PBEsol gives GaAlN₂ (space group P3m1) ((0001)-plane biaxial strain: +1%) a lattice parameter along the a axis of 3.180 Å, a cell length c of 5.074 Å, a volumetric mass density of 4.662 g/cm³, an average distance from each atom to its closest neighbor of 1.917 Å, a shortest bond length from Ga to its first coordination sphere of 1.946 Å and a longest Ga–neighbour distance in the first coordination sphere of 1.965 Å. PBE predicts that antiperovskite Co₃GaN (in the Cr₃GaN lattice) has a DOS within ~0.2 eV of EF of 0.598 states/eV per atom, a spin polarisation near the Fermi level of -32.33 % and a max. atomic spin moment ms of 0.875 μB. r²SCAN gives Zr₂Ir (space group I4/mcm) ((001)-plane biaxial strain: +0.5%) an ε⊥ (normal to the (001) plane) of -0.370 %. PBEsol gives Fe₂SSe (space group P6̄m2) (pressurized to 2 GPa) a volume per atom of 12.5 Å^3/atom. PBE predicts that a sheet of ZrS2 (+0.75% uniaxial strain along a shortest lattice vector) has an electron affinity (EA) of 5.25 eV. LAK gives RuAg (space group Cmmm) (remark: doubtful: it includes the strain energy of another functional's geometry) a formation energy of 0.61 eV atom⁻¹. rVV10 gives PbAs₂S₂Te₂ (space group R3̄m) a θD^el of 218.8 K. SevenNet-0 (machine-learned potential) predicts that MgAg₂SiS₄ (space group I4̄) ((001)-plane biaxial strain: +3%) has an E(ε) − E(0) of 5.500 meV atom⁻¹ and a mean in-plane stress σ∥ (positive = tensile) of 1.324 GPa. r²SCAN+rVV10 gives CdIn₂HfO₄ (space group P3̄m1) a volume per atom of 17.2 Å^3/atom. PET-OMat-S (machine-learned potential) predicts that AlGa₂Sb₃ (space group Imm2) (pressurized to 8 GPa) has a volume per atom of 26.4 Å^3/atom. PBEsol predicts that InGaAlSb3 (space group Imm2) (-1% uniaxial strain along [001]) has a volume per atom of 30.6 Å^3/atom. PBEsol+D3(BJ) gives a sheet of Be2SnSe6O a calculated E_gap of 1.43 eV. PBE+D3(BJ) predicts that AlB₅N₆ (space group P6̄2m) (pressurized to 0.5 GPa) has a volume per atom of 9.4 Å^3/atom. PBE predicts that Pb₂ZrTiO₆ (space group P4/mmm) (pressurized to 5 GPa) has a lattice parameter along the a axis of 5.695 Å, a cell length c of 4.067 Å, a volumetric mass density of 8.177 g/cm³, an average distance from each atom to its closest neighbor of 2.153 Å, a shortest bond length from Ti to its first coordination sphere of 1.948 Å and a longest Ti–neighbour distance in the first coordination sphere of 2.033 Å. PBE gives Rb₂SrPbBr₆ (space group P2₁/c) ([100] axis strained uniaxially by -3.6%) a volume per atom of 39.2 Å^3/atom. r²SCAN gives InGaO3 (space group Cm) (+1% uniaxial strain along [010]) a calculated direct gap Eg,dir of 1.925 eV. Experimentally, unstrained InGaO3 (β-Ga2O3 type, C2/m) has a band gap of 3.3 eV (approximate). PBEsol predicts that Pb₂TiTaO₆ (space group P4/mmm) has a volume per atom of 12.7 Å^3/atom. LAK predicts that TaNbO₅ (space group Pm) (+2% [100] uniaxial strain, lateral dimensions fixed) has a calculated E_gap of 2.43 eV. PBEsol gives InAlP₂ (space group P4̄m2) ([001] axis strained uniaxially by +1.6%) a lattice parameter along the a axis of 3.986 Å, a cell length c of 5.755 Å, a volumetric mass density of 3.699 g/cm³, an average distance from each atom to its closest neighbor of 2.424 Å, a shortest bond length from Al to its first coordination sphere of 2.388 Å and a longest Al–neighbour distance in the first coordination sphere of 2.388 Å. PBEsol predicts that cubic GeSe has a volume per atom of 21.4 Å^3/atom. When GeSe (Pnma) is measured, the volume is 22.91 Å³/atom (diffraction). PET-OMat-S (machine-learned potential) predicts that CsGeBrCl₂ (space group P4/mmm) has a G_Hill of 12.79 GPa, an E_VRH of 32.77 GPa, a second-order elastic constant C11 of 50.76 GPa, a second-order elastic constant C12 of 16.32 GPa, a second-order elastic constant C13 of 10.16 GPa and a second-order elastic constant C33 of 50.30 GPa. PET-OMAD-S (machine-learned potential) gives TaTe₂ (space group Pa3̄) (remark: doubtful: it includes the strain energy of another functional's geometry) a formation energy of 0.08 eV atom⁻¹. PET-MAD-S 1.6 (machine-learned potential) gives BiAs (space group P6₃/mmc) a formation energy of 0.11 eV atom⁻¹. PBEsol gives GeMgO₂ (space group P2₁/m) a total (electronic + ionic) dielectric constant of 10.5.